{"compound": "ScAu5Si", "space_group": "P4/mmm", "method": "r2SCAN+SOC", "V/N [Å3/atom]": 17.9}
{"compound": "hexagonal Pd₂Ge", "method": "SOGGA11", "V/N [Å3/atom]": 15.6}
{"compound": "ordered Ga₀.₄Al₀.₆N", "space_group": "R3m", "system": "at 4 GPa", "method": "PET-OMAD-S (machine-learned potential)", "V/N [Å3/atom]": 10.6}
{"compound": "TiNb₂VN₄", "space_group": "Pmm2", "method": "HISS", "V/N [Å3/atom]": 9.6}
{"compound": "D022 TaAl₃", "space_group": "I4/mmm", "system": "+2% isotropic strain within the (001) plane", "method": "EAM (force field)", "V/N [Å3/atom]": 16.9, "measured": "unstrained TaAl3 (I4/mmm): volume = 15.75 Å³/atom (293 K, diffraction)"}
{"compound": "BaLu2Se4", "space_group": "Fd-3m", "method": "r2SCAN+D3(BJ)-ATM", "V/N [Å3/atom]": 32.2, "measured": "BaLu2Se4 (Pnma): volume = 27.54 Å³/atom (293 K, diffraction)"}
{"compound": "YNbO4", "space_group": "F-43m", "method": "GGA-PBEsol", "V/N [Å3/atom]": 31.8, "measured": "YNbO4 (C2/c): volume = 12.22 Å³/atom (diffraction)"}
{"compound": "SrRhGa", "space_group": "P4/nmm", "method": "OFR2", "V/N [Å3/atom]": 23.2}
{"compound": "FeTe", "space_group": "Fm-3m", "method": "r²SCAN", "remark": "not the ground state", "V/N [Å3/atom]": 22.0, "measured": "FeTe (P63/mmc): volume = 17.67 Å³/atom (diffraction)"}
{"compound": "WP2", "space_group": "Immm", "method": "r²SCAN", "V/N [Å3/atom]": 15.0, "measured": "WP2 (Cmc21): volume = 14.64 Å³/atom (diffraction)"}
{"compound": "Ga₄BAs₅", "space_group": "R3m", "system": "uniaxially strained by +0.5% along [11-20]", "method": "MACE-MPA-0 (machine-learned potential)", "V/N [Å3/atom]": 21.8}
{"compound": "Au₂In", "space_group": "Fd-3m", "method": "HSE", "V/N [Å3/atom]": 20.3}
{"compound": "Mo₄S₃SeTe₄", "space_group": "P3m1", "system": "+0.8% isotropic strain within the (0001) plane", "method": "r2SCAN+rVV10", "V/N [Å3/atom]": 22.1}
{"compound": "Pd₂CuSn₄", "space_group": "R-3m", "method": "HSE", "V/N [Å3/atom]": 20.8}
{"compound": "NbMo₂Se₂Te₄", "space_group": "P3m1", "system": "-1.5% isotropic strain within the (0001) plane", "method": "rVV10", "V/N [Å3/atom]": 25.3}
{"compound": "In₂TaNbO₈", "space_group": "P2", "method": "MACE-MPA-0 (machine-learned potential)", "V/N [Å3/atom]": 12.6}